| Crystal | Symmetry | System | Functional | Remark | Result | measured |
|---|---|---|---|---|---|---|
| Cd₂SSe | P4/mmm | uniaxial strain ∥ [001]: +1.6%, transverse dimensions constant | DFT (PBEsol) | - | average nearest-neighbour interatomic distance 2.760 Å; shortest Se nearest-neighbour distance 2.760 Å; longest Se–neighbour distance in the first coordination sphere 2.811 Å | - |
| CdZnTe2 | P3m1 | - | bond-order (force field) | without LO-TO splitting | ω_max(Γ) 225 1/cm | - |
| tetragonal rutile vanadium dioxide | - | - | DFT (PBE) | - | V/N 9.9 Å^3/atom | volume = 9.77 Å³/atom (diffraction) |
| LiLaI₄ | Pmc2₁ | - | PET-MAD-S 1.6 (machine-learned potential) | without LO-TO splitting | ω_max(Γ) 256 1/cm | - |
| W₂MoSi₆ | C222 | - | DFT (PBE) | doubtful: it includes the strain energy of another functional's geometry | ΔH_f -0.34 eV/atom | - |
| Cd₃ZnSe₄ | P3m1 | - | PET-OMat-S (machine-learned potential) | without LO-TO splitting | ω_max(Γ) 208 1/cm | - |
| TaNi3 | Pmmn | -2.4% uniaxial strain along [001] | DFT (PBEsol) | - | V/N 11.8 Å^3/atom | unstrained TaNi3 (Pmmn): volume = 12.22 Å³/atom (diffraction) |
| PbSi₅C₆ | P3m1 | - | PBE0@PBE | - | calculated band gap 1.74 eV | - |
| Cd3MgSe3Te | P3m1 | - | DFT (PBEsol) | - | orientationally averaged effective hole mass (harmonic average) 0.298 m₀ | - |
| Zn₃BN₃ | P4/mmm | - | DFT (PBEsol) | - | V/N 10.3 Å^3/atom | - |
| GaAs (gallium(III) arsenide) | F4̄3m | keeping the GaP lattice | PBEsol+SOC | - | orientationally averaged effective hole mass (harmonic average) 0.118 m₀ | unstrained GaAs (zinc blende, F-43m): hole mass = 0.5 m_e |
| Pt₃NiAl₄ | R3 | ε_[112̄0] = +1.5%, uniaxial | DFT (PBE) | - | V/N 14.4 Å^3/atom | - |
| B2 CuPd | Pm3̄m | (001) plane strained biaxially by -2% | AM05 | - | lowest zone-centre optic mode frequency (negative when imaginary) 227.3 1/cm | - |
| corundum-type indium sesquioxide | - | (112̄0) plane strained biaxially by +1% | PBE+D3(BJ) | - | V/N 13.4 Å^3/atom | unstrained In2O3 (R-3c): volume = 12.61 Å³/atom (diffraction) |
| InGaSe2 | R3m | -1.6% biaxial strain in the (0001) plane | DFT-LDA | - | V/N 25.3 Å^3/atom | - |
| SnWO₅ | Pmn2₁ | - | DFT (PBE) | - | orientationally averaged effective hole mass (harmonic average) 2.478 m₀ | - |